First-principles data

trigonal CaBiAsO$_{6}$ (P312, no. 149), biaxial ε$_{∥}$ = -1%, (11-20) plane
functional: HSE06
theoretical E$_{gap}$: 3.29 eV

tetragonal Mg$_{2}$Cd$_{3}$Te$_{5}$ (I-4m2, no. 119), +2.4% axial strain along [100] at fixed cross-section
functional: HSE06
theoretical minimum direct band gap: 1.990 eV
expt.: Cd0.6Mg0.4Te (alloy, F-43m): band gap = 2.35 eV (film, 5 K)

hexagonal Li$_{2}$Sr$_{2}$PAs (P-6m2, no. 187)
functional: PBEsol
CBM effective mass: 0.41 m₀

cubic AlAsO$_{4}$ (Fd-3m, no. 227)
functional: PBEsol
total (electronic + ionic) dielectric constant: 15.7

Pb5SnS6 (P-3m1)
functional: PBEsol
theoretical E$_{gap}$: 0.00 eV

Rb3TeF (Pm-3m)
functional: r2SCAN
a-axis lattice constant: 5.523 Å
D$_{calc}$: 3.971 g/cm³
average nearest-neighbor distance: 2.990 Å
Rb–neighbour distance averaged over the 2 closest atoms: 2.762 Å

CdB2TiO6 (R-3)
functional: LDA+U
one-third of the trace of the high-frequency dielectric tensor: 4.579
zero-frequency electronic refractive index (directional average): 2.140
refractive index difference n$_{e}$ − n$_{o}$: -0.189

CuY3N (Pm-3m)
functional: PET-MAD-S 1.6 (machine-learned potential)
mean atomic volume: 21.2 A^3/atom